Task: estimate the DFT-PBEsol result for IGZO [R3m] (+2% biaxial strain in the (0001) plane).
Answer: V/N 11.9 A^3/atom

Task: estimate the DFT (LDA) result for W2CSi [R-3m].
Answer: V/N 12.5 A^3/atom

Q: What does DFT-r2SCAN give for NbBiBa2O6 [P4/mmm]?
A: The V/N is 15.8 A^3/atom.

Q: What does DFT-PBE give for HgPtMn4 [Pmc21]?
A: The V/N is 15.2 A^3/atom.

Q: What does WC give for AlSn [P63/mmc]?
A: The V/N is 28.2 A^3/atom.

Task: estimate the SevenNet-l3i5 (machine-learned potential) result for Al2RhRu [P2/m] (P2/m order).
Answer: V/N 13.5 A^3/atom

Q: What does DFT-PBE give for ErMn6Sn4Ge2 [P6/mmm]?
A: The V/N is 16.5 A^3/atom.

Task: estimate the DFT-PBEsol result for rutile titanium dioxide.
Answer: V/N 10.4 A^3/atom
Experimentally, it has a volume of 10.39 Å³/atom (300 K, diffraction).

Q: What does PET-OMAD-S+D3(BJ) (machine-learned potential) give for BiSbTe3 [R3m] (+1.5% uniaxial strain along [1-100])?
A: The V/N is 30.7 A^3/atom.

Task: estimate the DFT-PBEsol result for NbNaSe3 [R3c].
Answer: V/N 24.0 A^3/atom

Q: What does PET-OMAD-S (machine-learned potential) give for Sc2La2GeSi [I4mm]?
A: The V/N is 24.5 A^3/atom.

Q: What does GFN1-xTB (tight binding) give for In7P5As2 [R3m] (+0.5% biaxial strain in the (0001) plane)?
A: The V/N is 27.1 A^3/atom.